Calculations on NbV2In (Fm-3m, no. 225) with r²SCAN yield a ΔHf of -0.1 eV atom⁻¹. With r²SCAN, we obtain for Sc2In2N3 (P-3m1, no. 164) a ΔHf of -1.2 eV atom⁻¹. Calculations on CdSiN2 (Pna21) with HSE yield a ΔHf of -0.6 eV atom⁻¹. With r²SCAN, we obtain for Cr6Ru (P21/m) a ΔHf of 0.0 eV atom⁻¹. With r²SCAN+U, we obtain for CoMn2O5 (Imma, no. 74) a ΔHf of -1.7 eV atom⁻¹. Calculations on Tb3FeCr2Te4 (P4mm, no. 99) with r²SCAN yield a ΔHf of -0.7 eV atom⁻¹. With r²SCAN+rVV10, we obtain for Cd2Ga3P3Se2 (P21, no. 4) a ΔHf of -0.5 eV atom⁻¹. Calculations on ScGeNbO6 (P-1, no. 2) with r²SCAN yield a ΔHf of -2.8 eV atom⁻¹. Measurements on InP (F-43m) find a formation enthalpy of -88.7 kJ/mol (298 K). Calculations on WZ InP with r²SCAN+rVV10 yield a ΔHf of -0.3 eV atom⁻¹. In experiments on ThC (Fm-3m), the formation enthalpy is -29.6 kcal/mol, or -0.642 eV/atom (298.15 K, combustion calorimetry). With r²SCAN, we obtain for ThC (Cmcm, no. 63) a ΔHf of -0.3 eV atom⁻¹. Calculations on CaFe2O3 (Pmmn, no. 59) with r²SCAN+U yield a ΔHf of -2.0 eV atom⁻¹. With r²SCAN, we obtain for Sr3Y2Si3 (C2/c, no. 15) a ΔHf of -0.6 eV atom⁻¹. With r²SCAN+U, we obtain for FeSbO3 (Pnma) a ΔHf of -1.4 eV atom⁻¹. With r²SCAN, we obtain for SrScO2 (C2/m, no. 12) a ΔHf of -3.2 eV atom⁻¹. With r²SCAN, we obtain for ZrTe (I41md) a ΔHf of -1.0 eV atom⁻¹. Calculations on Lu2Zn2O5 (Pnma, no. 62) with r²SCAN yield a ΔHf of -2.8 eV atom⁻¹. With r²SCAN, we obtain for LiVN2 (Pna21) a ΔHf of -1.0 eV atom⁻¹. Calculations on Cd2Sc2O5 (Imma) with r²SCAN yield a ΔHf of -2.7 eV atom⁻¹. With r²SCAN+rVV10, we obtain for AgPtSe2 (P2/m, no. 10) a ΔHf of -0.3 eV atom⁻¹. Calculations on ScCoB4 (Pbam, no. 55) with r²SCAN yield a ΔHf of -0.7 eV atom⁻¹. Calculations on CuCoSe2 (P-42m, no. 111) with r²SCAN yield a ΔHf of -0.2 eV atom⁻¹. Calculations on Cr5B2As (I4/mcm, no. 140) with r²SCAN yield a ΔHf of -0.2 eV atom⁻¹. Calculations on ZnSc2S4 thiospinel with r²SCAN yield a ΔHf of -1.9 eV atom⁻¹. Experimentally, PON (alloy, I-42d) has a formation enthalpy of -371.7 kJ/mol, or -1.284 eV/atom (298 K, high-temperature solution calorimetry in sodium molybdate melt). With r²SCAN, we obtain for PON (C2, no. 5) a ΔHf of -1.1 eV atom⁻¹.